[r2SCAN] intermetallic LuAuPd4 (space group F-43m, no. 216): volume = 17.0 Å³ per atom
[r2SCAN] SrTi3O7 (space group P21/m), -1% uniaxial strain along [100]: volume = 12.2 Å³ per atom
[PBEsol] BaPbSn2O6 (space group Amm2): frequency of the lowest Γ-point optical mode (negative values denote imaginary frequencies) = 46.55 cm⁻¹
[PET-OMat-S (machine-learned potential)] intermetallic CrPt2Al (space group P4/mmm, no. 123), keeping the CrPt2Ga lattice: shear modulus (VRH average) = 73.50 GPa, Young's modulus E in the Hill approximation = 190.8 GPa, Poisson's ratio (Voigt–Reuss–Hill average) = 0.298, polycrystalline P-wave velocity = 4.434 km/s, transverse acoustic velocity vT in polycrystalline form = 2.378 km/s, Debye temperature from elastic constants = 320.7 K
[SCAN+rVV10] Pb2TaO4 (space group I4/mmm): volume = 15.1 Å³ per atom
[rVV10] C3H6NSb (space group C2/c, no. 15), under 2 GPa pressure: volume = 10.5 Å³ per atom; vs lab value: C3H6NSb (C2/c) at ambient pressure: volume 12.48 Å³/atom (173 K, diffraction)
[r²SCAN+rVV10] CdGeI4 (space group C2/m): computed minimum direct band gap = 2.397 eV
[rVV10] lanthanum cobalt germanide (LaCoGe) (space group P4/nmm, no. 129), -2.25% equibiaxial strain in (001): magnetic moment = 0.11 μB/atom